Ce2CuRuSi2 in P-4m2, +0.75% biaxial strain in the (001) plane by PBEsol => total magnetic moment per atom 0.20 μB/atom
Ga7AlAs2Sb6 in Pm, +2.4% biaxial strain in the (001) plane, other dimensions held by PBEsol => E(ε) − E(0) 10.86 meV per atom, average in-plane normal stress (+ tensile, − compressive) 2.651 GPa
zinc-blende Si0.5Ge0.5, +2% uniaxial strain along [001], other dimensions held by PBE0 => theoretical min. direct gap 3.061 eV
BeP2 in P21/c, +1% biaxial strain in the (010) plane by r2SCAN => cell volume per atom 16.5 A^3/atom
Y4Zn3In in R-3m by r2SCAN => lattice constant a 5.113 Å, c-axis length 25.11 Å, mass density 5.842 g/cm3, average distance from each atom to its closest neighbor 3.047 Å, shortest bond length from Zn to its first coordination sphere 3.027 Å, longest Zn bond length in the first coordination shell 3.619 Å
Mn2Cr3AlS8 in R-3m by PBEsol+SOC => largest single-site spin moment (m_max) 4.088 μ_B, maximum absolute local orbital moment 0.025 μ_B
bcc niobium, -0.8% biaxial strain in the (110) plane by r2SCAN => mass density 8.607 g/cm3, average distance from each atom to its closest neighbor 2.836 Å, shortest bond length from Nb to its first coordination sphere 2.836 Å, longest Nb bond length in the first coordination shell 2.875 Å, lattice strain Δd/d_0 of the (110) planes 1.236 % [experiment: unstrained Nb (bc cubic, Im-3m): density 8.57 g/cm³ (293 K)]
CeCoSb2 in P4/nmm, +1.6% biaxial strain in the (110) plane by optB86b-vdW+SOC => theoretical band-gap energy 0.00 eV
NbSn2S6 in C2/m by LDA => density of electronic states g(E) within roughly 0.2 eV on either side of the Fermi level 0.226 states/eV per atom
Ti2CoNi2Si4 in P-3m1 by LDA => formation energy from the elements -0.64 eV atom⁻¹
Ba2PtCoSb2 in P-6m2 by optB86b-vdW+SOC => density of electronic states g(E) within roughly 0.2 eV on either side of the Fermi level 1.087 states/eV per atom, largest single-site spin moment (m_max) 1.297 μ_B, maximum absolute local orbital moment 0.219 μ_B
PdNiSi2 in P21/m, at 6 GPa by r2SCAN+SOC => density of electronic states g(E) within roughly 0.2 eV on either side of the Fermi level 0.291 states/eV per atom
MnFe3Ni8 in Fmmm, +1.5% shear strain between [001] and [010] by HSE06 => theoretical band-gap energy 0.00 eV
Pb2RuTaO6 in P4/mmm, +2% biaxial strain in the (110) plane, other dimensions held by r2SCAN => theoretical band-gap energy 0.00 eV
LiLu2NbO6 in P21/c, +1.6% biaxial strain in the (010) plane by r2SCAN+SOC => cell volume per atom 11.8 A^3/atom
VGaF3 in Pm-3m by r2SCAN+rVV10 => formation energy from the elements -2.43 eV atom⁻¹
PbNb2O2F8 in P-1 by r2SCAN+rVV10 => orientationally averaged effective hole mass (harmonic average) 1.740 m_e
ordered W0.5Mo0.5S2 in Pmma by HSE06+D3 => cell volume per atom 17.8 A^3/atom
Hf3Fe in Pm-3n by PET-OMat-S (machine-learned potential) (remark: not the ground state) => formation energy from the elements 0.14 eV atom⁻¹
Ti3PtS8 in R-3m, +4.5% biaxial strain in the (0001) plane, other dimensions held by evGW@r2SCAN => theoretical min. direct gap 1.792 eV
TaTiRu2 in Pmma, +1.5% biaxial strain in the (010) plane, other dimensions held by r2SCAN => average distance from each atom to its closest neighbor 2.590 Å, shortest bond length from Ta to its first coordination sphere 2.600 Å, longest Ta bond length in the first coordination shell 3.259 Å
PtSSe in P3m1, +1% uniaxial strain along [11-20] by rev-vdW-DF2 => cell volume per atom 19.3 A^3/atom
Ti2SiPTe2 in P-4m2 by HSE06+D3(BJ) => theoretical band-gap energy 0.00 eV
Sb2AsTe in C2/m by LDA (remark: doubtful: it includes the strain energy of another functional's geometry) => formation energy from the elements 0.04 eV atom⁻¹
MgGa in C2/m, -0.8% uniaxial strain along [001] by r2SCAN => cell volume per atom 18.8 A^3/atom [experiment: unstrained MgGa (I41/a): volume 19.16 Å³/atom (diffraction)]
Sc2Si3 in Immm by r2SCAN => theoretical band-gap energy 0.00 eV
Pu4SeS3 in Pm-3m, +2.4% biaxial strain in the (001) plane by HSE06 => total magnetic moment per atom 2.93 μB/atom
LiZnFeO3 in C2 by rigid-ion Morse (force field) => cell volume per atom 8.6 A^3/atom
ZrTeSe in P-3m1 by rVV10 => formation energy from the elements -1.07 eV atom⁻¹
ordered Ta0.75Nb0.25Ru in I4/mmm, +1.6% uniaxial strain along [110] by rev-vdW-DF2 => density of electronic states g(E) within roughly 0.2 eV on either side of the Fermi level 0.864 states/eV per atom
MoSn3S6Se2 in Pm by rev-vdW-DF2 => average of the 6 shortest interatomic distances from the Mo site 2.488 Å
Cd2Hg2Zn4SeS7 in Pm, +3% shear strain between [010] and [001] by r2SCAN => electron band mass 0.13 m_e